How well do first-principles methods describe C14H14Cl2CuN2O2 (P-1)?

Volume. Calculations give 10.19 Å³/atom with r²SCAN+rVV10. Measurements give 10.87 Å³/atom (297 K, diffraction).